At the PET-OMAD-S (machine-learned potential) level, Pb4SnSe5 [I4/mmm] (-1% equibiaxial strain in (001)) shows a mean atomic volume of 28 Å³/atom. At the PBEsol level, cubic lanthanum cobaltate [Pm-3m] (at 2.5 GPa) (remark: doubtful) shows a net magnetic moment μ of 0.3 μB per atom. In the lab, LaCoO3 (phase not stated) shows a saturation moment per atom of 0.14 μB (film, 10 K, epitaxially strained on LSAT(111)). At the PET-OMAD-S (machine-learned potential) level, Al3P2As [I-4m2] shows a bulk elastic modulus of 78 GPa. According to PBEsol, WSb2 [C2/m] (using the NbSb2 cell parameters) has a density of electronic states g(E) within roughly 0.4 eV on either side of the Fermi level of 0.506 states/eV per atom. According to r²SCAN, La2RuAlO6 [Fm-3m] has a density of electronic states g(E) within roughly 0.2 eV on either side of the Fermi level of 0.465 states/eV per atom. At the rVV10 level, tin(II) selenide (SnSe) [Pnma] (using the SnS cell parameters) shows a polycrystalline shear modulus in the Voigt-Reuss-Hill approximation of 24.62 GPa, a modulus of elasticity (Hill average) of 63.61 GPa and a Voigt-Reuss-Hill Poisson ratio ν_VRH of 0.292. In experiments on unstrained SnSe (α, Pnma), the shear modulus is 16 GPa, the Young's modulus is 39 GPa and the Poisson's ratio is 0.22. At the PBEsol level, Ti4AgCu3 [Amm2] shows a largest Ag–ligand distance in the first coordination shell of 2.738 Å. At the AM05 level, Pt2Ni2GeSi3 [Pm] shows a density of electronic states g(E) within roughly 0.2 eV on either side of the Fermi level of 0.252 states/eV per atom. At the PBE level, Mg2Cd2Se3Te [Cm] (-1.2% equibiaxial strain in (001)) shows an a-axis lattice constant of 14.41 Å, a b-axis length of 4.355 Å, a length of lattice vector c of 7.671 Å, a density ρ of 4.460 g cm⁻³, a mean nearest-neighbour (NN) spacing of 2.641 Å and a minimum first-shell distance around Mg of 2.582 Å. According to PBEsol, ordered Ir2Si0.5Ge0.5 [P-6m2] has a ΔHf of -0.2 eV atom⁻¹. At the LDA level, MnNi3 [Pm-3m] (+1.6% equibiaxial strain in (110)) shows a mean atomic volume of 11 Å³/atom. In experiments on unstrained MnNi3 (Pm-3m), the volume is 11.60 Å³/atom (diffraction). According to PBE, HoAs [Fm-3m] (-3% biaxial strain in the (110) plane) (remark: not the ground state) has a net magnetic moment μ of 1.9 μB per atom.